DFT results

Ga4AlBN6 (R3), at 6 GPa; DFT-HSE06; length of lattice vector a: 5.268 Å; unit-cell parameter c: 14.79 Å; crystallographic density Dx: 5.616 g/cm^3; ⟨dNN⟩: 1.764 Å; smallest first-neighbour distance of gallium: 1.862 Å; maximum first-shell Ga–neighbour separation r_max: 1.967 Å
ordered Ga0.5Al0.5As0.5Sb0.5 (R3m); DFT-r2SCAN; length of lattice vector a: 4.186 Å; unit-cell parameter c: 41.03 Å; crystallographic density Dx: 4.694 g/cm^3; ⟨dNN⟩: 2.524 Å; smallest first-neighbour distance of antimony: 2.599 Å; maximum first-shell Sb–neighbour separation r_max: 2.670 Å
TaNbWRu (P4mm); DFT-r2SCAN; length of lattice vector a: 3.192 Å; unit-cell parameter c: 6.397 Å; crystallographic density Dx: 14.23 g/cm^3; ⟨dNN⟩: 2.758 Å
CaMnCr4Se8 (F-43m), -1% uniaxial strain along [111]; DFT-HSE06; length of lattice vector a: 10.88 Å; crystallographic density Dx: 4.822 g/cm^3; ⟨dNN⟩: 2.559 Å; smallest first-neighbour distance of calcium: 2.701 Å; maximum first-shell Ca–neighbour separation r_max: 2.705 Å; average transverse strain: 0.325 %
GaAlN2 (P4/mmm); DFT-r2SCAN; length of lattice vector a: 2.924 Å; unit-cell parameter c: 4.140 Å; crystallographic density Dx: 5.851 g/cm^3; ⟨dNN⟩: 2.068 Å; smallest first-neighbour distance of nitrogen: 2.068 Å; maximum first-shell N–neighbour separation r_max: 2.070 Å
ordered CaS0.25Se0.75 (Cmmm), -2.4% biaxial strain in the (001) plane; DFT-r2SCAN; length of lattice vector a: 8.112 Å; b: 11.47 Å; unit-cell parameter c: 4.217 Å; crystallographic density Dx: 3.634 g/cm^3; ⟨dNN⟩: 2.858 Å; smallest first-neighbour distance of calcium: 2.828 Å
MgRh6Si4 (P-6m2); DFT-r2SCAN; length of lattice vector a: 6.985 Å; unit-cell parameter c: 3.651 Å; crystallographic density Dx: 8.117 g/cm^3; ⟨dNN⟩: 2.445 Å
HfSi2C3 (P3m1); DFT-r2SCAN; length of lattice vector a: 3.226 Å; unit-cell parameter c: 16.15 Å; crystallographic density Dx: 6.177 g/cm^3; ⟨dNN⟩: 1.946 Å
ordered HfTa0.5Nb0.5N2 (P3m1); DFT-r2SCAN; length of lattice vector a: 3.048 Å; unit-cell parameter c: 11.02 Å; crystallographic density Dx: 12.86 g/cm^3; ⟨dNN⟩: 2.213 Å
ordered Cd0.4Hg0.4Zn0.2S (R3m), -0.75% biaxial strain in the (0001) plane; DFT-HSE06; length of lattice vector a: 4.072 Å; unit-cell parameter c: 50.83 Å; crystallographic density Dx: 5.813 g/cm^3; ⟨dNN⟩: 2.485 Å; smallest first-neighbour distance of sulfur: 2.339 Å; maximum first-shell S–neighbour separation r_max: 2.544 Å
ordered In0.75Ga0.25P0.75As0.25 (Pm), at 2 GPa; DFT-HSE06; length of lattice vector a: 5.800 Å; b: 4.082 Å; unit-cell parameter c: 8.199 Å; crystallographic density Dx: 4.978 g/cm^3; ⟨dNN⟩: 2.456 Å; smallest first-neighbour distance of arsenic: 2.442 Å
TiV (Imma); DFT-r2SCAN (remark: doubtful: the cell's symmetry or starting geometry may have kept it from a lower structure); length of lattice vector a: 3.110 Å; b: 4.452 Å; unit-cell parameter c: 8.798 Å
Ge5C3 (Cm), +2% biaxial strain in the (001) plane; DFT-r2SCAN; length of lattice vector a: 11.21 Å; b: 3.478 Å; unit-cell parameter c: 6.154 Å; crystallographic density Dx: 5.583 g/cm^3; ⟨dNN⟩: 1.930 Å; smallest first-neighbour distance of carbon: 1.584 Å
27R-SiC; DFT-r2SCAN; length of lattice vector a: 3.078 Å; unit-cell parameter c: 68.00 Å; crystallographic density Dx: 3.222 g/cm^3; ⟨dNN⟩: 1.885 Å; smallest first-neighbour distance of silicon: 1.883 Å; maximum first-shell Si–neighbour separation r_max: 1.894 Å [lab value: a = 3.073, c = 67.86 Å (27R), density 3.21 g/cm³ (27R)]
Zr3GeO8 (I-42m), -1% biaxial strain in the (110) plane; DFT-r2SCAN; length of lattice vector a: 5.010 Å; unit-cell parameter c: 10.39 Å; crystallographic density Dx: 6.041 g/cm^3; ⟨dNN⟩: 1.939 Å; smallest first-neighbour distance of germanium: 1.769 Å; maximum first-shell Ge–neighbour separation r_max: 1.777 Å [lab value: unstrained Zr3GeO8 (I-42m): a = 5.005, c = 10.452 Å (diffraction)]
K2MgGeSe4 (I-42m), +3.6% biaxial strain in the (110) plane; DFT-r2SCAN; length of lattice vector a: 8.124 Å; unit-cell parameter c: 6.916 Å; crystallographic density Dx: 3.579 g/cm^3; ⟨dNN⟩: 2.675 Å; smallest first-neighbour distance of magnesium: 2.656 Å; maximum first-shell Mg–neighbour separation r_max: 2.659 Å
SnPtS2Te2 (P3m1); rVV10; length of lattice vector a: 3.961 Å; unit-cell parameter c: 11.32 Å; crystallographic density Dx: 6.838 g/cm^3; ⟨dNN⟩: 2.710 Å
Ti2Pt2GeSi (P-4m2), -2.4% biaxial strain in the (001) plane; DFT-r2SCAN; length of lattice vector a: 4.077 Å; unit-cell parameter c: 6.092 Å; crystallographic density Dx: 9.621 g/cm^3; ⟨dNN⟩: 2.536 Å; smallest first-neighbour distance of germanium: 2.571 Å; maximum first-shell Ge–neighbour separation r_max: 2.571 Å
ordered Cs0.25K0.25Rb0.5LiTe (I4mm), +1.5% biaxial strain in the (001) plane; DFT-r2SCAN; length of lattice vector a: 7.115 Å; unit-cell parameter c: 15.83 Å; crystallographic density Dx: 3.651 g/cm^3; ⟨dNN⟩: 3.145 Å; smallest first-neighbour distance of cesium: 3.732 Å; maximum first-shell Cs–neighbour separation r_max: 3.794 Å
MgNiO2 (I41/amd), +2% biaxial strain in the (001) plane; DFT-HSE06 (remark: not the ground state); length of lattice vector a: 4.279 Å; unit-cell parameter c: 8.265 Å; crystallographic density Dx: 5.049 g/cm^3; ⟨dNN⟩: 2.065 Å; smallest first-neighbour distance of nickel: 2.068 Å; maximum first-shell Ni–neighbour separation r_max: 2.139 Å
TaN (I41md), +0.8% biaxial strain in the (001) plane; DFT-r2SCAN; length of lattice vector a: 2.929 Å; unit-cell parameter c: 10.22 Å; crystallographic density Dx: 14.77 g/cm^3; ⟨dNN⟩: 2.232 Å; smallest first-neighbour distance of tantalum: 2.232 Å; maximum first-shell Ta–neighbour separation r_max: 2.261 Å [lab value: unstrained TaN (phase not stated): density 14.4 g/cm³]
Hg2Cd3S4Se (R3m); DFT-r2SCAN; length of lattice vector a: 4.208 Å; unit-cell parameter c: 51.48 Å; crystallographic density Dx: 5.966 g/cm^3; ⟨dNN⟩: 2.564 Å; smallest first-neighbour distance of mercury: 2.553 Å; maximum first-shell Hg–neighbour separation r_max: 2.639 Å
ordered Hg0.2Zn0.8Te (Imm2); DFT-r2SCAN; length of lattice vector a: 4.383 Å; b: 21.94 Å; unit-cell parameter c: 6.202 Å; crystallographic density Dx: 6.127 g/cm^3; ⟨dNN⟩: 2.664 Å
RbLi2InCl6 (R-3); DFT-r2SCAN; length of lattice vector a: 6.426 Å; unit-cell parameter c: 23.50 Å; crystallographic density Dx: 2.530 g/cm^3; ⟨dNN⟩: 2.607 Å; average distance from Cl to its 3 nearest neighbors: 2.565 Å